Simulation summary

Formula  Symmetry  Case  measured  Method  Remark  Result
rutile vanadium(IV) oxide  P42/mnm  -  -  WC  -  net magnetic moment μ 0.33 μB per atom
Pb2SnHfO6  P4/mmm  -  -  optB88-vdW  doubtful: it includes the strain energy of another functional's geometry  enthalpy of formation -2.27 eV per atom
Al2CoNi  P4/mmm  -  -  DFT (LDA)  -  electronic density of states near the Fermi level (within about 0.2 eV) 0.562 states/eV per atom; maximum local spin moment 0.000 μ_B
ilmenite-type sodium metabismuthate  -  shear strain of +3.6% between the [11-20] and [1-100] directions  -  DFT (PBEsol)  doubtful  directional harmonic mean hole mass ⟨1/mh*⟩⁻¹ 4.126 m₀
Zr2CrB2  P4/mbm  +3% biaxial strain in the (001) plane  -  PET-OMat-S (machine-learned potential)  not the ground state  volume 13.7 Å³ per atom
1T-VS2  P-3m1  on the lattice of VSe2  -  DFT (LDA)  -  net magnetic moment μ 0.00 μB per atom
cubic perovskite caesium lead triiodide  -  -  CsPbI3 (Pnma): volume 44.51 Å³/atom (295 K, diffraction)  SevenNet-0 (machine-learned potential)  -  volume 52.4 Å³ per atom
ordered Zr0.5Ti0.5O2  I-4m2  -  Zr0.5Ti0.5O2 (alloy, Pbcn): band gap 3.65 eV (diffuse reflectance at room temperature)  GW (G0W0 from PBE)  -  theoretical band gap 3.84 eV
LuSi2TaO8  I-4m2  -  -  MACE-MPA-0 (machine-learned potential)  -  volume 11.1 Å³ per atom
CoNi2Cu2  R-3m  -  -  revPBE  -  electronic density of states near the Fermi level (within about 0.2 eV) 1.012 states/eV per atom; spin polarization near the Fermi level -66.22 %; maximum local spin moment 1.770 μ_B
ZrSiC2  P3m1  -  -  PET-OMat-S+D3(BJ) (machine-learned potential)  -  enthalpy of formation -0.08 eV per atom
ZnSnBr6  -  sheet, +4% biaxial strain in its plane  -  PET-OMAD-S (machine-learned potential)  -  E_strained − E_unstrained 12.99 meV per atom; avg. in-plane σ2D (tension > 0) 1.039 N/m
Ta3VO10  Pm  -3% biaxial strain in the (001) plane  -  DFT (PBEsol)  -  directional harmonic mean hole mass ⟨1/mh*⟩⁻¹ 2.219 m₀; E_strained − E_unstrained 30.77 meV per atom; average in-plane stress (tensile positive) -11.73 GPa
Cs2TlPb3I9  P-3m1  -  -  DFT (PBE)  -  enthalpy of formation -0.98 eV per atom
NaSb  P21/c  -  band gap 0.82 eV  DFT (PBE)  -  theoretical Eg (direct) 0.628 eV
Sr2HfZrO6  I4/m  (001)-plane biaxial strain: -1.5%, cell clamped out of plane  -  DFT (PBE)  -  theoretical band gap 3.94 eV
NiMn  Amm2  external pressure of 10 GPa  -  DFT (PBE)  -  net magnetic moment μ 0.00 μB per atom
Tl2As2SnS6  P-3  -1.2% biaxial strain in the (0001) plane  unstrained Tl2As2SnS6 (P-3): volume 25.17 Å³/atom (diffraction)  DFT (r2SCAN)  -  volume 25.6 Å³ per atom
Ca6SnGeO2  P4/mmm  P4/mmm order with 67% unlike pairs  -  PET-OMat-S (machine-learned potential)  -  volume 22.0 Å³ per atom
MgMn3F8  Immm  -  -  DFT (PBE)  doubtful  directional harmonic mean hole mass ⟨1/mh*⟩⁻¹ 3.853 m₀
Li5NCl2  R-3m  +1.5% strain applied along the [1-100] axis  -  DFT (PBEsol)  -  lowest ω_opt(Γ) (< 0 if imaginary) 101.8 cm-1; mean clamped-ion dielectric constant 3.723; orientationally averaged refractive index in the long-wavelength limit 1.929
SrTi2Si2  P4mm  -  -  PET-OMat-S (machine-learned potential)  -  volume 27.4 Å³ per atom
ordered W0.5Mo0.5O3  -  2D form, +1.6% equibiaxial in-plane strain  -  TPSS  doubtful  electron affinity (EA) 8.68 eV
Li2HCl  R-3m  -  -  DFT (r2SCAN)  -  enthalpy of formation -1.17 eV per atom